First-principles data

Br3Cr in R-3, #148, neutral Cr monovacancy (VCr), 32 atoms/cell
functional: DFT-LDA
net spin magnetic moment per cell: 18 μB
maximum atom-resolved spin moment: 3.128 μB

β-Si2Sr, (110) surface plane, thickness t = 7.9 Å
functional: DFT (PBE)
E_surf: 0.7 J/m2

HfN2Zr in P-6m2, #187
functional: DFT (PBE)
formation enthalpy: -1.7 eV/atom

Ga3AsSb2 in P3m1
functional: DFT (PBE)
remark: doubtful
D(E) averaged from about 0.2 eV below to about 0.2 eV above EF: 0.025 states/eV per atom

Al4Ba, (100)-oriented film, ~9 Å thick, outermost Al replaced by Zn
functional: DFT (PBE)
nearest-neighbor distance averaged over all atoms: 2.819 angstrom
thickness between the outermost atoms: 6.870 angstrom
dNN between a substituted site and the rest of the film: 2.623 angstrom

rock-salt SSc, (110) surface plane, thickness t = 10.9 Å
functional: r2SCAN meta-GGA
D(E) averaged from about 0.2 eV below to about 0.2 eV above EF: 0.446 states/eV per atom

MoSi6VW in Fmm2, #42, neutral C interstitial defect (C_i), 27 atoms/cell
functional: optB88-vdW
remark: doubtful: the average over energy may be far from the value at the Fermi level itself, and can even change the other way
D(E) averaged from about 0.4 eV below to about 0.4 eV above EF: 0.289 states/eV per atom

GeSeSnTe in Amm2, #38
functional: PET-OMAD-S (machine-learned potential)
formation enthalpy: -0.2 eV/atom

Nb2SSe3 in P3m1, #156, N-on-S substitution (NS), 1/4 substitution
functional: GFN1-xTB (tight binding)
D(E) averaged from about 0.4 eV below to about 0.4 eV above EF: 0.960 states/eV per atom

GeHfO8TiZr in I-4, #82
functional: SevenNet-l3i5 (machine-learned potential)
remark: doubtful: the cell and its end members may not have kept one structure
HfZrGe2O8–HfZrTi2O8 mixing energy (I-4 endmembers as reference): -10.64 meV per atom

SSe5TiZr2 in Cm, #8
functional: PBE+D3(BJ)
cell parameter a: 13.47 angstrom
lattice parameter b: 3.641 angstrom
c-axis lattice parameter: 8.632 angstrom
crystal density: 5.346 g/cm³
nearest-neighbor distance averaged over all atoms: 2.572 angstrom
∠(a, c) of the conventional cell: 105.3 degrees

Se3TaTeW in P3m1, #156, neutral Te monovacancy (VTe), 24 atoms/cell
functional: optB88-vdW
remark: doubtful
D(E) averaged from about 0.4 eV below to about 0.4 eV above EF: 0.477 states/eV per atom

TeZn, (110) surface plane, thickness t = 8.7 Å
functional: HSE06@PBE
VBM depth below vacuum: 5.7 eV
measured: ionisation energy = 5.76 eV ((110) face)

MoSSe7W3 in P3m1, #156, Ta-on-W substitution (TaW) (site 3 of 3), 1/9 substitution
functional: DFT-LDA
remark: doubtful: it includes the strain energy of another functional's geometry
energy of substitution: -0.6 eV

Al2ILa2 in P6_3/mmc, #194
functional: DFT (PBEsol)
D(E) averaged from about 0.4 eV below to about 0.4 eV above EF: 0.495 states/eV per atom

Janus SnSSe in P3m1, sheet, 3 layers
functional: r2SCAN+rVV10
computed minimum direct energy gap: 1.288 eV

N5NbTi4 in C2/m, #12
functional: rev-vdW-DF2
D(E) averaged from about 0.4 eV below to about 0.4 eV above EF: 0.441 states/eV per atom

Al3As2P in Imm2, #44
functional: HSE03
computed widest band gap in the vicinity of the Fermi level: 1.947 eV
computed occupied-unoccupied gap: 1.947 eV

B1 NZr, P-on-N substitution (PN), with 25% phosphorus
functional: vdW-DF2
D(E) averaged from about 0.4 eV below to about 0.4 eV above EF: 0.397 states/eV per atom

rock-salt AgI, (110) surface plane, thickness t = 8.5 Å
functional: DFT (PBEsol)
E_surf: 0.3 J/m2

orpiment (As2S3) in P2_1/c, #14, freestanding sheet, 2 monolayers
functional: HSE06@PBE
computed minimum direct energy gap: 3.110 eV
measured: bulk As2S3 (phase not stated): smallest direct gap = 2.9 eV (single crystal, optical absorption and reflectivity)

AlGaN3Sc in I4mm, #107, Zn-on-Al substitution (ZnAl), biaxial ε∥ = -2% on (001), doping level 1/5
functional: DFT (PBE)
remark: doubtful: it includes the strain energy of another functional's geometry
energy of substitution: 3.6 eV

zinc-blende AlP in F-43m, #216, Ge-on-Al substitution (GeAl), 1/16 substitution
functional: r2SCAN meta-GGA
remark: doubtful: it includes the strain energy of another functional's geometry
energy of substitution: 2.4 eV

Cl3Fe, Zr-on-Fe substitution (ZrFe) in a sheet, 1/8 substitution
functional: HSE06 hybrid DFT
VBM depth below vacuum: 6.6 eV

BaO6SrTi2 in Imm2, #44, neutral Ti monovacancy (VTi), 30 atoms/cell
functional: r2SCAN meta-GGA
net spin magnetic moment per cell: 4 μB
maximum atom-resolved spin moment: 0.441 μB

Lu4SO5 in C2
functional: DFT (PBEsol)
isotropic shear modulus μ (Hill approximation): 44.62 GPa
VRH-averaged elastic modulus E: 118.6 GPa
highest phonon frequency at q = 0 for the cell used in the calculation: 593.3 cm⁻¹
Lu2S3–Lu2O3 mixing energy (R-3c endmembers as reference): 74.81 meV per atom
ν (Hill average): 0.329
polycrystalline P-wave velocity: 4.398 km/s

SSeSi in P3m1, #156, Sb-on-Si substitution (SbSi), 1/9 substitution
functional: PBEsol+D3(BJ)
remark: doubtful
net spin magnetic moment per cell: 0.379 μB
maximum atom-resolved spin moment: 0.038 μB

CoNiCu in Imm2, (010) surface, 8.8 Å film
functional: EAM (force field)
E_surf: 1.8 J/m2

Pt2GeSi in Pmn21, (100) surface, 7.3 Å film
functional: PET-OMAD-S (machine-learned potential)
E_surf: 1.5 J/m2

Nb2CN in P4/mmm
functional: MACE-MPA-0 (machine-learned potential)
highest phonon frequency at q = 0 for the cell used in the calculation: 529.8 cm⁻¹

HfTi3 in P4/mmm, #123, (110) surface plane, thickness t = 8.5 Å
functional: DFT (PBE)
E_vac − EF: 4.0 eV

Pb3Zn in Pm-3m, #221
functional: DFT (PBEsol)
crystal density: 10.67 g/cm³
nearest-neighbor distance averaged over all atoms: 3.356 angstrom
cell parameter a: 4.746 angstrom
mean Pb–neighbor distance (12 nearest neighbors): 3.356 angstrom
mean Zn–neighbor distance (12 nearest neighbors): 3.356 angstrom